Simulation summary

compound; symmetry; case; theory; remark; result; measured
F4MnSn; Cc, monoclinic; -; r²SCAN; -; calculated direct band gap 3.35 eV; -
GdPS; Pnma, orthorhombic; -; PBE; -; "mass per unit volume 6.03 g/cm³; E_compound − E_competing phases 17 meV atom⁻¹; cohesive energy per atom 4.99 eV/atom; D(E_F) 0.00 per eV per atom"; -
La3P2S; I4/mmm, tetragonal; -; r²SCAN; -; net spin moment 0.00 μB per atom; -
MgCrO2; P2/c; -; PBE; -; net spin moment 0.00 μB per atom; -
Li4O4Ti; Fmm2, orthorhombic; -; r²SCAN; -; net spin moment 0.00 μB per atom; -
Ga5RhU; P4/mmm, tetragonal; -; PBE; -; average volume per atom 18.1 Å³ per atom; -
SrOsSiO5; C2/c; -; r²SCAN; -; average volume per atom 12.4 Å³ per atom; -
Li2CoCl4; Imma; -; r2SCAN+rVV10; -; net spin moment 0.00 μB per atom; Li2CoCl4 (Cmmm): saturation moment per atom 0.34 μB (powder, in a saturating field, 2.5 K, SQUID magnetisation at 70 kOe)
MnNaO2; Pnma, orthorhombic; -; r2SCAN+U; -; net spin moment 0.00 μB per atom; -
HgMnO3; R-3c; -; r2SCAN+U; -; "mass per unit volume 9.38 g/cm³; E_compound − E_competing phases 134 meV atom⁻¹"; -
La2Au7Sb3; R32; -; r²SCAN; -; ΔE_f -0.56 eV/atom; -
CuMnNiPt; Pmmm, orthorhombic; -; PBE; -; "ferromagnetic stabilization energy at fixed geometry 26.4 meV per magnetic atom; change in E_AFM − E_FM per 1% volume expansion -1.00 meV per magnetic atom; relative volume difference between parallel and antiparallel spin alignments (parallel minus antiparallel) -0.18 %; ratio of magnetic moment magnitudes, parallel to antiparallel spin order 1.13"; -
elpasolite F6KRb2Sc; Fm-3m, cubic; -; PBE; -; average volume per atom 19.4 Å³ per atom; volume 18.34 Å³/atom (300 K, diffraction)
Zn2FeOCl5; Amm2; -; r2SCAN+U+rVV10; -; net spin moment 0.00 μB per atom; -
Se4SiTl2Zn; I-42m, tetragonal; -; HSEsol; -; calculated E_g 0.85 eV; -
K2MoCl6; I4/mmm; -; r2SCAN+U; -; average volume per atom 27.1 Å³ per atom; K2MoCl6 (Fm-3m): volume 26.55 Å³/atom (diffraction)
Cd2Cs3F7; I4/mmm, tetragonal; gap: HSE06, wavelength: 589, thickness: 500; r2SCAN+rVV10 with independent particles and HSE06's gap, at long wavelengths; -; "index of refraction n(λ → ∞) at the independent-particle level 1.56; long-wavelength birefringence in the independent-particle approximation 0.003"; -
Cl5MnTi; I41/a, tetragonal; -; r2SCAN+U; the magnetic order is undecided; net spin moment 0.57 μB per atom; -
CuI2K4O2; Ibam, orthorhombic; -; r2SCAN+rVV10; -; net spin moment 0.00 μB per atom; -
aragonite CCaO3; Pnma, orthorhombic; -; r²SCAN; -; incompressibility 77 GPa; bulk modulus 64.8 GPa (aragonite, powder, K0' = 4, high-pressure X-ray diffraction)
Ge3N4; I-43d, cubic; -; HSE06; -; calculated E_g 3.42 eV; -
ScMoF6; P4/mbm; -; PBE; -; ΔE_f -3.10 eV/atom; -
BaMn2O8P2; R-3, rhombohedral; -; r2SCAN+U; -; calculated E_g 4.65 eV; -
HfVRhAl; F-43m; -; PBE; -; net spin moment 0.75 μB per atom; -